{"formula": "LaNbO4", "sg": "P2_1/c, No. 14", "xc": "r2SCAN+rVV10", "mean atomic volume [A^3/atom]": 14.0, "experiment": "LaNbO4 (C2/c): volume = 13.85 Å³/atom (diffraction)"}
{"formula": "In2Mo5O10", "sg": "C2/m, No. 12", "xc": "r²SCAN", "mean atomic volume [A^3/atom]": 11.5}
{"formula": "B2Ta2W", "sg": "P4/mbm, No. 127", "xc": "r²SCAN", "mean atomic volume [A^3/atom]": 12.2}
{"formula": "Ge4Nb5", "sg": "P6_3/mcm, No. 193", "xc": "r²SCAN", "mean atomic volume [A^3/atom]": 16.5}
{"formula": "CoN2Ta", "sg": "R-3m, No. 166", "xc": "r²SCAN", "mean atomic volume [A^3/atom]": 12.4}
{"formula": "Cd3ClHHg2O5", "sg": "C2/m, No. 12", "xc": "r2SCAN+rVV10", "mean atomic volume [A^3/atom]": 15.2}
{"formula": "AlCo5", "sg": "P4/mmm, No. 123", "xc": "r²SCAN", "mean atomic volume [A^3/atom]": 11.3}
{"formula": "Rb3SiH3S2", "sg": "I4cm", "xc": "HSE06", "mean atomic volume [A^3/atom]": 26.1}
{"formula": "BaPbS2", "sg": "Amm2, No. 38", "xc": "r2SCAN+rVV10", "mean atomic volume [A^3/atom]": 29.5}
{"formula": "AlCu2Sr2", "sg": "Immm, No. 71", "xc": "r²SCAN", "mean atomic volume [A^3/atom]": 25.1}
{"formula": "Sr2Sn", "sg": "P-62m", "xc": "r2SCAN+rVV10", "mean atomic volume [A^3/atom]": 38.1, "experiment": "Sr2Sn (Pnma): volume = 37.95 Å³/atom (diffraction)"}
{"formula": "O8S2Sn", "sg": "P2_1/c, No. 14", "xc": "HSE06", "mean atomic volume [A^3/atom]": 13.7}